DFT results

When Y2Sc5GaN8 [P4/mmm] is calculated with GGA-PBEsol, the mean atomic volume is 11.8 Å³ per atom. We ran r²SCAN on GeSi3O8 [Immm] (at 8 GPa) and found that its mean atomic volume is 8.0 Å³ per atom. We ran rigid-ion Morse (force field) on MnZn5O6 [Cm] (remark: not the ground state) and found that its mean atomic volume is 12.0 Å³ per atom. When AlW2Mo3 [Pm] is calculated with EAM (force field), the mean atomic volume is 16.2 Å³ per atom. When In4PAs3 [Pmm2] is calculated with LDA, the mean atomic volume is 26.9 Å³ per atom. We ran EAM (force field) on FePtNi3 [I4mm] and found that its mean atomic volume is 11.6 Å³ per atom. When orthorhombic zinc germanium dinitride ((001) biaxial strain, ε = +1.5%) is calculated with PBE+D3+U, the mean atomic volume is 11.4 Å³ per atom. Experimentally, unstrained ZnGeN2 (Pna21) has a volume of 11.40 Å³/atom (diffraction). When ordered PbSe0.6Te0.4 [C2/m] ((001) biaxial strain, ε = -1%) is calculated with GGA-PBEsol, the mean atomic volume is 29.9 Å³ per atom. When ordered Ta0.5Nb0.5N [Imm2] is calculated with PET-MAD-S 1.6 (machine-learned potential), the mean atomic volume is 10.9 Å³ per atom. We ran r²SCAN on YCl3 [P63/m] (-1.6% uniaxial strain along [0001]) and found that its mean atomic volume is 24.3 Å³ per atom. As measured, unstrained YCl3 (C2/m) has a volume of 31.05 Å³/atom (diffraction). When In5GaSb6 [C2/m] is calculated with GGA-PBE, the mean atomic volume is 28.2 Å³ per atom. When Li2CrSe2 [P-4m2] is calculated with GGA-PBEsol, the mean atomic volume is 20.4 Å³ per atom. When In2B3N5 [Imm2] is calculated with GGA-PBEsol, the mean atomic volume is 8.9 Å³ per atom. When InAl2P3 [I-4m2] is calculated with PET-MAD-S 1.6+D3(BJ) (machine-learned potential), the mean atomic volume is 21.8 Å³ per atom. When Sb2AlAs3 [I-4m2] is calculated with GGA-PBEsol, the mean atomic volume is 28.0 Å³ per atom. We ran r²SCAN on ZrGeN2 [P4/mmm] and found that its mean atomic volume is 12.1 Å³ per atom. When ordered Si0.5Ge0.5 [Pmma] ((100) biaxial strain, ε = -2%) is calculated with GGA-PBEsol, the mean atomic volume is 20.6 Å³ per atom. When hcp elemental lithium is calculated with GGA-PBEsol (remark: doubtful), the mean atomic volume is 20.4 Å³ per atom. In the lab, Li (P63/mmc) shows a volume of 21.34 Å³/atom (78 K, diffraction). When MgO [Fm-3m] is calculated with GGA-PBEsol, the mean atomic volume is 9.4 Å³ per atom. Experiment gives MgO (Fm-3m) a volume of 9.34 Å³/atom (296 K, diffraction). We ran r²SCAN on Y3Sc2AlN6 [P3m1] and found that its mean atomic volume is 12.5 Å³ per atom. We ran GGA-PBE on TiIn [P4/mmm] and found that its mean atomic volume is 19.3 Å³ per atom. When SnGe2 [Pnnm] is calculated with GGA-PBE, the mean atomic volume is 24.2 Å³ per atom. When TiSn2SSe5 [P3m1] (uniaxial strain ε = +3% along [11-20]) is calculated with PET-OMat-S+D3(BJ) (machine-learned potential), the mean atomic volume is 23.9 Å³ per atom. We ran GFN1-xTB (tight binding) on GeSi2N4 [P2_1/m] ((001) biaxial strain, ε = +1%) and found that its mean atomic volume is 12.0 Å³ per atom.